First-principles data

* Sc2AlB2 (Cmmm): r2SCAN meta-GGA net magnetization 0.0 μB per atom
* L21 Co2CrGa: DFT (PBE) net magnetization 0.8 μB per atom; vs lab value: saturation moment per atom = 0.7525 μB
* tetragonal BaGaSnBi intermetallic (I4/mmm): r2SCAN meta-GGA net magnetization 0.0 μB per atom
* triclinic RbCON4H (P-1): r2SCAN meta-GGA net magnetization 0.0 μB per atom
* Y3Pd2Si3 (Cmcm): r2SCAN meta-GGA net magnetization 0.0 μB per atom
* orthorhombic thallium copper oxide (TlCu2O2) (Imma): HSE06+D3 net magnetization 0.2 μB per atom
* orthorhombic LaNiIn2 intermetallic (Cmcm): r2SCAN meta-GGA net magnetization 0.0 μB per atom
* rock-salt LaO: r2SCAN meta-GGA net magnetization 0.0 μB per atom
* cubic MgMnIr2 intermetallic (Fm-3m): r2SCAN meta-GGA net magnetization 0.0 μB per atom
* MgWSi2 (P4/mmm): r2SCAN meta-GGA net magnetization 0.0 μB per atom
* FeGe2S5 (Ccc2): r2SCAN meta-GGA net magnetization 0.0 μB per atom
* triclinic cesium palladium fluoride (CsPdF5) (P-1): r²SCAN+rVV10 net magnetization 0.0 μB per atom
* rhombohedral Ti4SnB4S (R3m): r2SCAN meta-GGA net magnetization 0.0 μB per atom
* orthorhombic ordered Zr2.5Ti0.5O (Pmmm): r2SCAN meta-GGA net magnetization 0.0 μB per atom
* orthorhombic ordered Hf0.5Ti1.5Mo (Imm2): DFT (PBE) net magnetization 0.0 μB per atom
* rhombohedral lanthanum copper gallium oxide (La2CuGaO6) (R-3): r2SCAN meta-GGA net magnetization 0.0 μB per atom
* orthorhombic mercury gold tin selenide (HgAu2SnSe4) (I222): r²SCAN+rVV10 net magnetization 0.0 μB per atom
* NaSnF3 (R3c): HSE06+D3 net magnetization 0.0 μB per atom
* PdTiF8 (C2): r2SCAN meta-GGA net magnetization 0.0 μB per atom
* orthorhombic manganese vanadium nitride (MnV4N5) (Cmcm): r2SCAN meta-GGA net magnetization 0.0 μB per atom
* Fe2P2O7 (P-1): r²SCAN+U net magnetization 0.0 μB per atom
* hexagonal rubidium protactinium tantalum selenide (Rb2PaTaSe6) (P63mc): r2SCAN meta-GGA net magnetization 0.0 μB per atom
* tetragonal rubidium indium telluride (RbInTe2) (I4/mcm): r2SCAN meta-GGA net magnetization 0.0 μB per atom
* rhombohedral Mn2GeRuO6 (R3): r2SCAN meta-GGA net magnetization 0.8 μB per atom